Computed values

Crystal; Symmetry; System; Method; Remark; Result; observed
fcc cobalt; -; -; LDA (VWN); -; "density of states within about 0.2 eV of the Fermi energy 1.208 states/eV per atom; ⟨vF⟩ 3.604 10⁵ m/s; spin polarisation near the Fermi level -73.87 %; highest spin moment of any atom 1.665 Bohr magnetons"; Co (cubic close-packed (fcc), nanocrystalline, Fm-3m): ordered moment 1.8 μB (film, 21.6 nm, for Co, 300 K, SQUID magnetometry)
TiTaNb2N4; P4/mmm; at 1.5 GPa; r2SCAN; -; density of states within about 0.2 eV of the Fermi energy 0.430 states/eV per atom; -
indium bismuthide; #216; +3% biaxial strain in the (110) plane; LAK; doubtful; density of states within about 0.2 eV of the Fermi energy 0.062 states/eV per atom; -
scandium nitride; #225; -2% uniaxial strain along [111]; LDA; -; "density of states within about 0.2 eV of the Fermi energy 0.036 states/eV per atom; strain energy 5.875 meV atom⁻¹; applied uniaxial stress (σ > 0 for tension) -8.341 GPa"; -